BeZnSeTe [P3m1, trigonal]
functional: PET-MAD-S 1.6 (machine-learned potential)
remark: without LO-TO splitting
highest zone-center phonon frequency: 462 cm-1

IrCo2 [P-3m1], -1.2% uniaxial strain along [0001]
functional: LDA
remark: not the ground state
volume: 11.5 Å³/atom

Fe3SO6 [R3, rhombohedral]
functional: rSCAN
remark: doubtful: it includes the strain energy of another functional's geometry
formation energy: -1.25 eV/atom

jervisite (NaScSi2O6)
functional: PBEsol
formation energy: -2.93 eV/atom

Pb2HfTiO6 [Amm2, orthorhombic]
functional: r2SCAN
volume: 13.5 Å³/atom

AgAs2 [I4/mcm]
functional: r2SCAN
density of states within about 0.2 eV of the Fermi level: 0.357 states/eV per atom

LiCl [P63mc]
functional: GW (G₀W₀@PBEsol)
theoretical band gap: 8.62 eV
expt.: LiCl (Fm-3m): band gap = 9.4 eV

Sc4InN5 [R-3m], +1.6% biaxial strain in the (0001) plane
functional: PBE
strain normal to the (0001) plane: -0.734 %